Calculated properties

According to GGA-PBEsol, the (11-20) surface of Ir2CoAl (P3m1) (8.1 Å film) has an electronic density of states near the Fermi level (within about 0.2 eV) of 1.164 states/eV per atom, a spin polarization near EF of -18.56 % and a largest local magnetic moment (spin contribution) of 1.426 μ_B.
According to r²SCAN, the Fe_Ga defect (site 1 of 3) in Ga7AlAs8 (Fmm2) (substitution level 1/21) has a total spin magnetic moment of the cell of 5 μ_B and a largest local magnetic moment (spin contribution) of 3.594 μ_B.
At the PBEsol+DMFT level, Y6CoSb2 (P-62m) shows a calculated band gap of 0.00 eV.
According to GGA-PBEsol, a thin (010)-oriented layer of Hf5TaC6 (~15 Å thick ({110} of the parent cubic lattice), outermost C replaced by Ge) has an average nearest-neighbour interatomic distance of 2.257 Å, a separation of the outermost nuclei along the surface normal of 14.98 Å and a first-neighbor distance from a substitutional site to the film's host atoms of 2.564 Å.
In experiments on EuCo2Si2 (I4/mmm), the Debye temperature is 332 K (single crystal, calorimetric, low-temperature specific heat). According to GGA-PBEsol, EuCo2Si2 (I4/mmm) has a polycrystalline transverse sound velocity of 3.495 km s⁻¹ and a Debye temperature from elastic constants of 468.9 K.
According to PET-MAD-S 1.6+D3(BJ) (machine-learned potential), a neutral Se vacancy (site 5 of 5) in TiPt3S3Se5 (Cm) (24-atom cell, from the pure elements) has a defect formation energy of 2.35 eV.
According to OFR2, LaAu6 (C2/c) has an electronic density of states near the Fermi level (within about 0.4 eV) of 0.388 states/eV per atom.
According to r²SCAN, Ni2Sn3 (P63/mmc) has a unit-cell edge length a of 4.166 Å, a c lattice constant of 12.41 Å, a ρ of 8.427 g/cm³, an average nearest-neighbour interatomic distance of 2.586 Å and a minimum nearest-neighbour distance of 2.523 Å.
At the HSE level, In3Ga2ScN6 (Pmm2) shows a volume per atom of 13.8 A^3/atom.
At the r2SCAN+SOC level, the Va_Ca^{×} defect in SrCaZn2Si2 (P-3m1) (24-atom supercell, referenced to the pure elements) shows a defect formation energy of 3.57 eV.
According to r2SCANh, the Zn_In defect in thortveitite-type indium disilicate (substitution level 1/6) has a calculated maximum bandgap in the neighbourhood of the Fermi energy of 4.086 eV, a calculated occupied-unoccupied gap of 0.000 eV, a total spin magnetic moment of the cell of 0.999 μ_B and a largest local magnetic moment (spin contribution) of 0.178 μ_B.
According to r²SCAN, the Va_C^{×} defect (next to 1 Ta and 5 Ti) in TaTi4C5 (I4/m) (cell size N_atoms = 30) has a mean radial shift ⟨Δr⟩ of the defect's first neighbours (negative if inward) of 0.103 Å and a displacement d_max of the most displaced host atom of 0.119 Å.